| Compound | Symmetry | Case | experiment | Theory | Volume [Å3/atom] |
|---|---|---|---|---|---|
| HfGa4 intermetallic | P4/nmm | - | - | DFT-PBE | 17.8 |
| LiV4NS4 | R-3m | - | - | DFT (LDA) | 12.1 |
| Nb4RhSi | P4/mcc | no spin | - | DFT (r2SCAN) | 16.7 |
| yttrium(III) telluride (Y2Te3) | R-3m | - | - | DFT-PBE | 36.9 |
| monoclinic dicopper tin trisulfide | - | - | volume 20.06 Å³/atom (293 K, diffraction) | r²SCAN+rVV10 | 19.7 |
| terbium tin nitride Tb3SnN | Pm-3m | - | - | DFT (r2SCAN) | 22.2 |
| Ag2Te | P212121 | - | Ag2Te (P21/c): volume 22.56 Å³/atom (297 K, diffraction) | DFT-PBE | 23.7 |
| barium europium scandium oxide BaEuSc2O5 | P4/mmm | - | - | DFT-PBE | 14.8 |
| PdPtS2 | Pmna | - | - | DFT (r2SCAN) | 18.8 |
| ZrC | P63/mmc | - | ZrC (Fm-3m): volume 12.98 Å³/atom (298 K, diffraction) | DFT-PBE | 13.0 |
| silver magnesium aluminum fluoride AgMgAlF6 | P4/nmm | - | - | DFT (r2SCAN) | 12.2 |
| strontium zirconium tin oxide Sr2ZrSnO6 | P2_1/c | - | - | DFT (r2SCAN) | 13.6 |
| Mn2CuBi2 intermetallic | P-6m2 | - | - | DFT (r2SCAN) | 21.3 |
| sodium bismuth oxide NaBiO2 | P4_2mc | - | NaBiO2 (C2/c): volume 15.60 Å³/atom (diffraction) | r²SCAN+rVV10 | 15.1 |
| Ba3SrNb2O9 | P321 | - | Ba3SrNb2O9 (P63/mmc): volume 16.33 Å³/atom (diffraction) | DFT (r2SCAN) | 15.6 |
| thulium gold nitride Tm3AuN | Pm-3m | - | - | DFT (r2SCAN) | 19.9 |